C3H7ClOSn (P21/c): theory against experiment

Volume
- calculated, r²SCAN+rVV10: 11.03 Å³/atom
- measured: 11.52 Å³/atom (150 K, diffraction)